First-principles data

Task: estimate the PBEsol result for the Cl_{F} defect in a sheet of AcBrFI (sublattice concentration 1/9).
Answer: energy of substitution 3.08 eV

Q: What does TM give for the V_{O}^{0} defect in cubic AlMoO6Sr2 (Fm-3m, no. 225) (supercell size: 40 atoms)?
A: The DOS within ~0.4 eV of EF is 0.282 states/eV per atom, the spin polarization P close to the Fermi level is 79.87 %, the M_tot per cell is 6 μB and the largest on-site spin moment is 1.654 μB.

Q: What does r²SCAN give for the (100) surface of Hf2TiN (Immm) (11.3 Å film)?
A: The WF is 2.85 eV.

Task: estimate the PET-MAD-S 1.6 (machine-learned potential) result for WC-type NTa.
Answer: volume per atom 10.7 A^3/atom
Experimentally, NTa (P-6m2) has a volume of 10.78 Å³/atom (diffraction).

Q: What does LDA give for rhombohedral Bi2InTe4 (R-3m, no. 166) (remark: doubtful: it includes the strain energy of another functional's geometry)?
A: The formation energy from the elements is -0.21 eV atom⁻¹.

Task: estimate the r2SCAN+rVV10 result for the S_{Pt}^{0} defect (site 2 of 2) in triclinic HfPt2S8Sn (P1, no. 1) (24-atom cell, μi = μi(pure element)) (remark: doubtful: it includes the strain energy of another functional's geometry).
Answer: energy of formation 2.94 eV

Q: What does r²SCAN give for cubic Nb (Im-3m, no. 229)?
A: The a-axis lattice constant is 3.300 Å, the density ρ is 8.589 g/cm3, the mean nearest-neighbour distance is 2.858 Å and the mean Nb–neighbor distance (8 nearest neighbors) is 2.858 Å.
Measurements on Nb (Im-3m) find a = 3.307 Å (bcc) and a density of 8.57 g/cm³ (cubic, 298 K).

Task: estimate the PBEsol+D3 result for the Li_{Cd}^{0} defect in rhombohedral CdLi4P2 (R-3m, no. 166) (28-atom cell, μi = μi(pure element)).
Answer: energy of formation 0.29 eV

Task: estimate the PET-OMAD-S (machine-learned potential) result for the (10-11) face of rhombohedral Bi6Ca8Sr (R-3, no. 148) (14.8 Å thick film).
Answer: surface energy 0.58 J/m^2

Task: estimate the r2SCAN+D3(BJ)-ATM result for an atomically thin sheet of monoclinic Mo2S10Sn2W (Cm, no. 8) (thickness of 2 layers).
Answer: energy of cleavage 0.30 J/m^2

Task: estimate the mBEEF result for Sc substituting for Ag in AgBC4N4 (P-43m) (1 in 4).
Answer: M_tot per cell 1.999 μB and largest on-site spin moment 0.839 μB

Task: estimate the WC result for Sc substituting for Ba (12-fold site) in Ba3SrNb2O9 (P-3m1) (1 in 9) (remark: doubtful: the moment doesn't fit the electron count, so bands are partly filled on this k-mesh).
Answer: calculated width of the largest electronic gap close to EF 2.635 eV and calculated electronic gap between occupied and empty levels 0.000 eV

Task: estimate the HSE06 result for the (010) face of orthorhombic BaCu2Ga5 (Immm, no. 71) (14.2 Å thick film).
Answer: calculated electronic band gap 0.00 eV

Q: What does MACE-MPA-0 (machine-learned potential) give for orthorhombic MoTaW2 (Imm2, no. 44) (remark: without LO-TO splitting)?
A: The ω_max(Γ) is 229 1/cm.

Task: estimate the mBEEF result for Ge4S2SeTe (P21/m) (remark: doubtful: it includes the strain energy of another functional's geometry).
Answer: formation energy from the elements -0.04 eV atom⁻¹

Task: estimate the PET-OMat-S (machine-learned potential) result for orthorhombic ordered LaAl2Sn1.5Si0.5 (Amm2, no. 38) (remark: doubtful: it relaxed to a cell whose proportions differ from the given one's by over 8%).
Answer: volume per atom 24.0 A^3/atom

Q: What does PBEsol0 give for the O_{i}^{0} defect in trigonal ordered Hf0.5Zr0.5S0.5Se1.5 (P3m1, no. 156) (supercell size: 48 atoms)?
A: The calculated width of the largest electronic gap close to EF is 1.080 eV and the calculated electronic gap between occupied and empty levels is 1.080 eV.

Task: estimate the r2SCAN+D3(BJ)-ATM result for the S_{Mo}^{0} defect (site 2 of 3) in monoclinic Mo3S5Se3Ti (Cm, no. 8) (24-atom cell, μi = μi(pure element)).
Answer: energy of formation 5.94 eV

Q: What does r²SCAN give for the V_{In}^{0} defect (site 5 of 8) in rhombohedral ordered InP0.375As0.625 (R3m, no. 160) (supercell size: 48 atoms) (remark: doubtful: the moment doesn't fit the electron count, so bands are partly filled on this k-mesh)?
A: The M_tot per cell is 1.952 μB and the largest on-site spin moment is 0.420 μB.

Task: estimate the HSE06 result for monoclinic ordered Ba0.5Sr0.5LiBiTe3 (Pm, no. 6).
Answer: formation energy from the elements -1.03 eV atom⁻¹

Task: estimate the PBEsol result for the (001) face of cubic CoPSe (P2_13, no. 198) (13.8 Å thick film).
Answer: ionisation energy 5.01 eV

Q: What does rev-vdW-DF2 give for the (11-20) surface of CdZn2Se2Te (P3m1) (6.3 Å film)?
A: The calculated Eg^dir is 1.662 eV.

Q: What does HSE06 give for monoclinic AgGaHg2S3Se (Cm, no. 8)?
A: The formation energy from the elements is -0.42 eV atom⁻¹.

Q: What does r²SCAN give for a (100) thin film of NbZr2 (≈8 Å thick, Nb → Mo substitution at the outermost Nb sites)?
A: The DOS within ~0.2 eV of EF is 1.091 states/eV per atom.